{"compound": "monoclinic CaMgO4", "space_group": "P21/c", "system": "neutral V_Ca, 24-atom supercell", "method": "AM05", "total spin moment ms of the cell [μB]": 1.916, "largest atomic spin magnetic moment [μB]": 0.242}
{"compound": "MnP-type PdGe", "space_group": "Pnma", "system": "(001) surface, 9.3 Å film", "method": "DFT-PBE", "remark": "doubtful: it includes the strain energy of another functional's geometry", "surface energy σ [J m-2]": 1.19}
{"compound": "monoclinic In3Ga3Al4Sb10", "space_group": "Pm", "method": "DFT-PBEsol", "ΔHf [eV per atom]": -0.09}
{"compound": "rhombohedral SrSbSe3", "space_group": "R-3", "system": "2D sheet, 2-layer stack", "method": "PBE+rVV10L", "ionization potential (IP) [eV]": 5.97}
{"compound": "tetragonal HfZrCN", "space_group": "P4/mmm", "system": "(110) facet, film 9.2 angstroms in thickness", "method": "DFT-PBE", "workfunction [eV]": 2.74}
{"compound": "orthorhombic Hf2TiCN2", "space_group": "Imm2", "method": "SevenNet-l3i5 (machine-learned potential)", "polycrystalline shear modulus in the Voigt-Reuss-Hill approximation [GPa]": 138.2, "VRH Young's modulus [GPa]": 347.8}
{"compound": "triclinic InGa2AlAs4", "space_group": "P1", "system": "Ge_Ga (site 2 of 2), 1 out of 8", "method": "DFT-PBEsol", "remark": "doubtful: it includes the strain energy of another functional's geometry", "ΔE_sub [eV]": 1.27}
{"compound": "SiGe3O8", "space_group": "C2", "system": "B substituting for Si, 1 in 4", "method": "HSE03", "computed largest gap near EF [eV]": 3.997, "computed E_gap (HOMO-LUMO) [eV]": 1.130, "total spin moment ms of the cell [μB]": 1, "largest atomic spin magnetic moment [μB]": 0.274}
{"compound": "hexagonal WVS4", "space_group": "P-6m2", "method": "DFT-PBE", "density of states within about 0.4 eV of the Fermi energy [states/eV per atom]": 0.270, "spin polarization ratio near the Fermi energy [%]": -23.03, "largest atomic spin magnetic moment [μB]": 0.920}
{"compound": "cubic SrF2", "system": "(111) facet, film 6.6 angstroms in thickness", "method": "DFT-r2SCAN", "mean nearest-neighbor separation [angstrom]": 2.481, "separation of the film's two opposite outermost atomic planes [angstrom]": 4.951, "minimum atomic pair distance r_min [angstrom]": 2.470}
{"compound": "LiF", "system": "Zn_Li, 1 out of 27", "measured": "undoped LiF (Fm-3m): band gap = 13.7 eV (single crystal, direct)", "method": "DFT-r2SCAN", "computed largest gap near EF [eV]": 5.957, "computed E_gap (HOMO-LUMO) [eV]": 0.832}
{"compound": "monoclinic Cd2YBiO4Br2", "space_group": "Pm", "method": "MACE-MPA-0 (machine-learned potential)", "ΔHf [eV per atom]": -1.78}
{"compound": "In2GaPAs2", "space_group": "P3m1", "system": "(11-20) surface, 4.2 Å film", "method": "DFT (LDA)", "computed minimum direct band gap [eV]": 1.758}
{"compound": "tetragonal SrLaCuO4", "space_group": "I4mm", "system": "(100) facet, film 9.5 angstroms in thickness", "method": "DFT (LDA)", "density of states within about 0.2 eV of the Fermi energy [states/eV per atom]": 0.351}
{"compound": "Hf3Ti", "space_group": "Imm2", "method": "PET-OMat-S (machine-learned potential)", "ΔHf [eV per atom]": 0.03}
{"compound": "ilmenite-type ZnTiO3", "system": "Sb_Ti, 1 out of 8", "method": "DFT-r2SCAN", "a-axis length [angstrom]": 5.109, "c [angstrom]": 13.88, "average distance from the dopant site to its 6 nearest neighbors [angstrom]": 2.007, "relative change in mean atomic volume [%]": 1.525}
{"compound": "monoclinic W2Mo5", "space_group": "C2/m", "system": "(110) facet, film 13.0 angstroms in thickness", "method": "SevenNet-l3i5 (machine-learned potential)", "surface energy σ [J m-2]": 3.23}
{"compound": "trigonal Y3Sc2GaN6", "space_group": "P3m1", "system": "neutral V_Y (site 3 of 3), 36-atom supercell, referenced to the pure elements", "method": "DFT (LDA)", "remark": "doubtful: it includes the strain energy of another functional's geometry", "ΔEf [eV]": 9.21}
{"compound": "In3GaSe3S", "space_group": "P3m1", "method": "PBE+D3(BJ)", "computed largest gap near EF [eV]": 0.503, "computed E_gap (HOMO-LUMO) [eV]": 0.503}
{"compound": "tetragonal CdZn2S3", "space_group": "I-4m2", "system": "(100) facet, film 3.9 angstroms in thickness", "method": "HSE06@PBE", "computed bandgap [eV]": 3.38}
{"compound": "Sb2Te3", "space_group": "Immm", "system": "(010) surface, 6.2 Å film", "measured": "bulk Sb2Te3 (R-3m): band gap = 0.28 eV", "method": "DFT-PBEsol", "computed bandgap [eV]": 0.00}
{"compound": "NbSSe", "space_group": "R3m", "system": "sheet, 2 layers", "method": "rev-vdW-DF2", "density of states within about 0.2 eV of the Fermi energy [states/eV per atom]": 0.934}
{"compound": "trigonal AlBN2", "space_group": "P3m1", "system": "(11-20) facet, film 8.6 angstroms in thickness", "method": "DFT-PBE", "computed bandgap [eV]": 2.78}
{"compound": "Co4SiGe3", "space_group": "Cm", "system": "(010) surface, 7.3 Å film", "method": "DFT-PBE", "density of states within about 0.2 eV of the Fermi energy [states/eV per atom]": 0.830}